Cu3 Mo4 Pt1 in Cmm2, #35; DFT-LDA (remark: doubtful: it includes the strain energy of another functional's geometry); formation energy from the elements 0.10 eV atom⁻¹
P1 Ru1 Se1 in P21/c, #14, ε_biax = +0.75% in the (001) plane; MN12-SX; theoretical bandgap energy 0.94 eV
c-Zr3N4 in I-43d; PET-OMat-S (machine-learned potential); atomic volume 11.2 Å^3/atom [expt.: volume 10.94 Å³/atom (diffraction)]
Au4 Si1 in I-42m, #121, -4.5% [110] uniaxial strain; HSE06 hybrid DFT; minimum optical phonon frequency ω_min at the Γ point (imaginary modes negative) 29.96 cm-1
Pd1 Pt3 S8 in P-3m1, #164; DFT-LDA (remark: doubtful: it includes the strain energy of another functional's geometry); PdS2–PtS2 mixing energy (P-3m1 endmembers as reference) 5.783 meV atom⁻¹
Br1 Cl1 H2 O2 Sn1 Sr1 in Cm, #8; GW (G0W0@PBEsol); theoretical direct band gap 4.336 eV
TaMoN in P4/nmm; r2SCAN meta-GGA; ρ_0 × λ (∥ c) 83.68 10⁻¹⁶ Ω m²
Pd1 Sn2 in Fm-3m, #225; PET-OMAD-S (machine-learned potential); formation energy from the elements -0.44 eV atom⁻¹ [expt.: Pd1 Sn2 (I41/acd): formation enthalpy -150 kJ/mol (at 300 K, by direct drop calorimetry)]
Ti3V3C5N in P4/mmm; r2SCAN meta-GGA; atomic volume 9.4 Å^3/atom
Li3TaSe2Te2 in Cmm2, +1.5% uniaxial strain along [010], other dimensions held; r2SCAN meta-GGA; static ε_r 4.5
Ag1 Ca1 Mg1 in I4mm, #107; HSE06 hybrid DFT; mean magnitude of the group velocity on the Fermi surface 6.239 10⁵ m/s; polycrystalline shear modulus in the Voigt-Reuss-Hill approximation 20.62 GPa; E_VRH 52.02 GPa; elastic constant C11 58.08 GPa; elastic constant C12 28.79 GPa; elastic constant C13 27.06 GPa
Ag1 Al3 Sc4 in I4/mmm, #139; DFT (PBEsol); formation energy from the elements -0.42 eV atom⁻¹
Hf1 In1 Ir2 in P4/mmm, #123; DFT (PBEsol); minimum optical phonon frequency ω_min at the Γ point (imaginary modes negative) 96.54 cm-1; phonon contribution to the basal-plane electrical resistivity at 300 K 25.60 micro-ohm cm; ρ_ph(300 K) along c 3.606 micro-ohm cm; electron-phonon coupling strength λ 0.148; electronic mean free path at T = 300 K 19.23 nm
Hf1 Ir2 Zn1 in P4/mmm, #123; r2SCAN meta-GGA; atomic volume 15.3 Å^3/atom
BiVO4 in C2/m; LDA+U; m_h* (harmonic average over directions) 1.698 m0
Al1 As1 Ga2 P2 in P3m1, #156, ε_biax = +3.6% in the (0001) plane; DFT (PBEsol); strain energy per atom 27.52 meV atom⁻¹; average in-plane stress (σ_xx + σ_yy)/2 (tensile > 0) 5.650 GPa